When PtNbSi in F-43m is calculated with PBE, the lowest zone-center optical phonon frequency (negative if imaginary) is 208.6 1/cm. When ordered Hf0.25Ti0.75O2 in C2/m is calculated with r2SCAN+rVV10, the calculated Eg is 2.3 eV. When a nanosheet of CdSe is calculated with HSE06@PBE, the CBM depth below vacuum is 4.5 eV. As measured, unstrained GaAs (zincblende, F-43m) has a band gap of 1.42 eV (300 K, spectroscopic ellipsometry). When GaAs (on the lattice of AlAs) is calculated with GW (G0W0@PBE), the calculated Eg is 0.7 eV. We ran SCAN on B1 TbAs (-1.5% biaxial strain in the (001) plane) (remark: doubtful: it includes the strain energy of another functional's geometry) and found that its strain-induced change in total energy is 17.98 meV atom⁻¹. When unstrained ZnS (phase not stated) is measured, the electronic permittivity is 5.07 (square of refractive index, labelled sodium D line) and the refractive index is 2.35 (at 589 nm, 293 K). When wurtzite ZnS (-1.5% uniaxial strain along [1-100]) is calculated with PBE, the lowest zone-center optical phonon frequency (negative if imaginary) is 67.80 1/cm, the direction-averaged optical dielectric constant is 5.847 and the long-wavelength refractive index n∞ averaged over polarisation directions is 2.418. When Co3NiGe4 in R3 (-1.6% biaxial strain in the (0001) plane) is calculated with PET-OMAD-S (machine-learned potential), the mean atomic volume is 12 Å3/atom. We ran PBEsol on TaW2MoN4 in Amm2 and found that its enthalpy of formation is -0.6 eV/atom. When KLiNb2O6 in R3m (+0.8% biaxial strain in the (0001) plane) is calculated with HSE06@PBE, the calculated Eg is 3.9 eV. We ran PBEsol on Na4H3F in P4/mmm (+2.25% shear strain between [110] and [001]) and found that its average nearest-neighbor distance is 2.349 angstrom, its distance from hydrogen to the closest atom in its first coordination shell is 2.350 angstrom and its longest H bond length in the first coordination shell is 2.407 angstrom. We ran r²SCAN on Nb2ZrTi3N6 in P3m1 (at 8 GPa) and found that its average DOS within approximately ±0.4 eV of the Fermi level is 0.406 states/eV per atom. When TiLi8O6 in R-3 is calculated with PBEsol, the mean atomic volume is 8 Å3/atom.